First-principles data

LuIrBe in I41md was studied in r2SCAN, where its magnetic moment equals 0.00 μB/atom. rhombohedral LaBN2 in R-3c, no. 167 was studied in r2SCAN, where its electronic permittivity by r2SCAN equals 6.12. Within r2SCAN, orthorhombic Ga6Mn6Zr in Amm2, no. 38 is found to have a volume of 15.3 Å³/atom. tetragonal AlAsO4 in I-4, no. 82 was studied in HSE06, where its calculated least direct gap equals 6.61 eV. Within r2SCAN, trigonal Mg3YLu2 in P-3m1, no. 164 is found to have a magnetic moment of 0.00 μB/atom. tetragonal CrSrO2 in P4/mmm, no. 123 (start: HSE06) was studied in derived from spin-polarised G0W0 from HSE06, where its widening of HSE06's gap by G0W0 equals 0.09 eV. Within PBE, cubic PbTh in Fm-3m, no. 225 is found to have a volume of 34.1 Å³/atom. As measured, PbTh (I41/amd) has a volume of 29.15 Å³/atom (diffraction). Within r2SCAN+U, InGaO3 in R3c (no spin) is found to have a density of 7.03 g/cm³.